Calculated properties

crystal & symmetry & system & functional & average volume per atom [A^3/atom] & measured \\
\hline
C40 Si2Ti & P6_222, no. 180 & at 3 GPa & r2SCAN & 13.7 & Si2Ti (Fddd) at ambient pressure: volume = 14.14 Å³/atom (diffraction) \\